Simulation summary

With PET-OMat-S (machine-learned potential), we obtain for GaBP₂ in P4̄m2, no. 115 a formation energy of -0.19 eV/atom.
Calculations on Al4NP2As in Pm with GFN1-xTB (tight binding) yield a bulk modulus B0 of 71 GPa.
Calculations on Ca₂CoO₃ in P3̄m1, no. 164 with PET-OMat-S (machine-learned potential) yield a mean atomic volume of 12.5 Å3/atom. As measured, Ca2CoO3 (Cm) has a volume of 19.71 Å³/atom (diffraction).
Calculations on Zr₃Pb in Cmcm, no. 63 with DFT-PBEsol yield a ρ of 9.049 g cm⁻³, a mean NN distance of 3.012 Å, a cell length a of 6.108 Å, a cell length b of 11.18 Å, a lattice parameter c of 5.167 Å and a Zr-site bond length averaged over the 12 nearest neighbours of 3.153 Å.